DFT results

* trigonal InGa₂P₂As [P3m1]: DFT (PBEsol) stiffness matrix element C13 37.41 GPa, stiffness matrix element C33 146.6 GPa, stiffness matrix element C44 36.50 GPa, Poisson's ratio from the Hill-averaged bulk and shear moduli 0.261, Vickers hardness (empirical model) 6.195 GPa, polycrystalline longitudinal sound velocity 5.155 km s⁻¹
* orthorhombic CdS (cadmium monosulfide) [Cmc2₁]: Stillinger-Weber (force field) mean atomic volume 25 Å^3/atom [experimental value: CdS (F-43m): volume 24.81 Å³/atom (diffraction)]
* NaCl-type strontium monoxide, under biaxial strain of +0.75% in the (001) plane: GLLB-SC (remark: doubtful) electron effective mass 0.58 m_e [experimental value: unstrained SrO (Fm-3m): electron mass 0.77 m_e (polaron, Hall mobility)]
* cubic ordered Na₁.₅Li₀.₅Te [Pn3̄m]: PET-OMAD-S (machine-learned potential) Voigt–Reuss–Hill shear modulus 8.38 GPa, VRH Young's modulus 22.18 GPa, ω_max(Γ) of the simulation cell 238.1 cm-1, formation energy referenced to the Fm3̄m phases of Li₂Te and Na₂Te 33.84 meV/atom, Poisson's ratio from the Hill-averaged bulk and shear moduli 0.323, polycrystalline longitudinal sound velocity 3.226 km s⁻¹
* tetragonal OsSe₂ (osmium diselenide) [P4₂/mnm]: DFT (PBEsol) mean atomic volume 20 Å^3/atom [experimental value: OsSe2 (Pa-3): volume 17.52 Å³/atom (diffraction)]
* YGaN2 [P3m1]: rSCAN (remark: doubtful: it includes the strain energy of another functional's geometry) formation enthalpy -1.0 eV/atom
* zincblende gallium monophosphide [F4̄3m], at p = 0.5 GPa: DFT (PBE) direction-averaged hole mass mh (harmonic mean) 0.216 m_e [experimental value: GaP (F-43m) at ambient pressure: hole mass 0.67 m_e (300 K)]
* Ti2YN [P63/mmc]: PET-OMat-S (machine-learned potential) minimum optical phonon frequency ω_min at the Γ point (imaginary modes negative) 32.28 cm-1
* cubic CsAu (caesium auride) [Pm3̄m]: DFT-LDA Voigt–Reuss–Hill shear modulus 9.20 GPa, VRH Young's modulus 24.11 GPa, stiffness matrix element C11 27.25 GPa, stiffness matrix element C12 18.21 GPa, stiffness matrix element C44 14.75 GPa
* BeHgS2 [R3m], +3.6% uniaxial strain along [0001]: LAK electron effective mass 0.17 m_e
* cubic boron monoarsenide, +1.2% [111] uniaxial strain: GFN1-xTB (tight binding) theoretical band gap 1.2 eV [experimental value: unstrained BAs (cubic (zinc blende), F-43m): band gap 1.82 eV (single crystal, 300 K, UV-visible absorption)]
* alpha-elemental tin [Fd3̄m], under biaxial strain of +1.5% in the (001) plane: MACE-MPA-0 (machine-learned potential) minimum optical phonon frequency ω_min at the Γ point (imaginary modes negative) 153.2 cm-1